Simulation summary

| crystal | space group | system | functional | remark | result | experiment |
|---|---|---|---|---|---|---|
| ZrSiC2 | P63mc | - | DFT (PBE) | - | hole mass (harmonic mean over directions) 0.246 m_e | - |
| CaTlVO₄ | P2₁2₁2₁ | - | r2SCAN meta-GGA | - | largest spin moment on one atom 0.000 μB | - |
| CuCr₂O₄ | Fd3̄m | - | DFT (PBE) | doubtful | density of states within about 0.4 eV of the Fermi level 0.516 states/eV per atom; spin polarisation near the Fermi level 98.83 % | - |
| rhombohedral LaAlO₃ | - | in the unit cell of YAlO₃ | DFT (PBEsol) | - | calculated band gap 3.74 eV | unstrained LaAlO3 (perovskite, R-3c): band gap 5.6 eV |
| Mg₂ZnO₃ | P3m1 | (0001) biaxial strain, ε = -1.6% | HSE06@PBE | - | calculated smallest direct gap 3.841 eV | - |
| ScCu₂GaO₄ | P3̄m1 | P = 12 GPa | DFT (PBEsol) | without LO-TO splitting | highest zone-center phonon 806 cm⁻¹ | - |
| Ti₃V₃C₄Si₂ | P3m1 | - | SevenNet-l3i5 (machine-learned potential) | - | bulk modulus 200 GPa | - |
| HfZrO₄ | I4₁md | - | DFT (PBE) | doubtful: it includes the strain energy of another functional's geometry | formation energy -3.38 eV per atom | - |
| TiV₃O₆ | R3 | (0001) biaxial strain, ε = -0.5% | HSEsol | - | magnetic moment 0.10 μB per atom | - |
| TiSnS4 | P2/m | - | PBE+D3(BJ) | without LO-TO splitting | highest zone-center phonon 352 cm⁻¹ | - |
| Al4GeO8 | C2/m | - | MACE-MPA-0 (machine-learned potential) | without LO-TO splitting | highest zone-center phonon 835 cm⁻¹ | - |
| Fe₃SSe₂ | P6₃/mmc | - | DFT (PBE) | doubtful | density of states within about 0.4 eV of the Fermi level 0.927 states/eV per atom; spin polarisation near the Fermi level -4.22 %; largest spin moment on one atom 1.309 μB | - |
| Pd₃Ni₅Si₈ | Pm | (010) biaxial strain, ε = -3% | MACE-MPA-0 (machine-learned potential) | - | energy relative to the unstrained cell 9.759 meV/atom; mean in-plane stress, positive in tension -3.737 GPa | - |
| RuMnPtNi | Pmmm | - | SevenNet-0 (machine-learned potential) | without LO-TO splitting | highest zone-center phonon 217 cm⁻¹ | - |
| GaS | - | atomically thin sheet | DFT-LDA | doubtful | hole mass (harmonic mean over directions) 3.862 m_e | - |
| MgCdO₂ | P3m1 | in the unit cell of MgZnO₂ | DFT (PBEsol) | - | calculated smallest direct gap 0.859 eV | - |
| AgGaS₂ | P6̄m2 | - | PBE+D3(BJ) | - | volume 22.9 Å³ per atom | AgGaS2 (I-42d): volume 21.30 Å³/atom (diffraction) |
| NbAs₂ | Pa3̄ | - | DFT (PBE) | doubtful: it includes the strain energy of another functional's geometry | energy relative to the C2/m structure 699.1 meV/atom | - |
| Na₃V₂FeO₆ | C2/m | - | PBE+U | - | formation energy -2.17 eV per atom | - |
| PbGeSi4N8 | I-4 | - | GFN1-xTB (tight binding) | - | elastic Debye temperature 570.9 K | - |
| hawleyite (CdS) | - | P = 1 GPa | DFT (PBE) | - | birefringence (extraordinary less ordinary index) 0.000 | CdS (P63mc) at ambient pressure: size of the birefringence 0.014 (single crystal, at 550 nm) |
| InGa3Se2S2 | P3m1 | +3% biaxial strain in the (0001) plane, other dimensions held | r2SCAN+D4 | - | calculated smallest direct gap 0.850 eV | - |
| MgPbSSe | R3m | - | DFT (PBE) | - | bulk modulus 57 GPa | - |
| WMoCo₂Al₄ | Pmm2 | (001) biaxial strain, ε = +0.5% | DFT (PBE) | not the ground state | volume 14.0 Å³ per atom | - |
| Sr₂ZrRuO₆ | P4/mmm | P = 10 GPa | DFT (PBE) | - | volume 12.8 Å³ per atom | - |
| ZrTi6N7 | C2/m | +1.6% biaxial strain in the (001) plane | PET-OMAD-S (machine-learned potential) | - | energy relative to the unstrained cell 6.923 meV/atom; mean in-plane stress, positive in tension 7.023 GPa | - |
| MnSbO3 | C2/c | spins ferromagnetic | r2SCAN meta-GGA | doubtful: it includes the strain energy of another functional's geometry | formation energy -1.69 eV per atom | - |
| TaMn₂ | P6₃/mmc | (0001) biaxial strain, ε = -0.8% | CHGNet 0.3.0 (machine-learned potential) | - | energy relative to the unstrained cell 0.763 meV/atom; mean in-plane stress, positive in tension -0.897 GPa | - |
| MgZn₅O₆ | P3̄m1 | -3% uniaxial deformation along [112̄0] | PBEsol0 | - | calculated band gap 3.40 eV | - |
| ZrTa4C5 | C2/m | - | DFT (PBE) | - | shortest distance from Zr to its first shell of neighbours 2.299 Å; longest distance from Zr to its first shell of neighbours 2.307 Å | - |
| WMoS₃Te | P3m1 | (0001) in-plane biaxial strain of +3%, no out-of-plane cell relaxation | PBE+D3(BJ) | - | lowest optical phonon at the zone centre (negative if imaginary) 28.94 cm⁻¹ | - |
| MnFe₃ | P4/mmm | (100) in-plane biaxial strain of +3%, no out-of-plane cell relaxation | DFT (PBEsol) | - | calculated band gap 0.00 eV | - |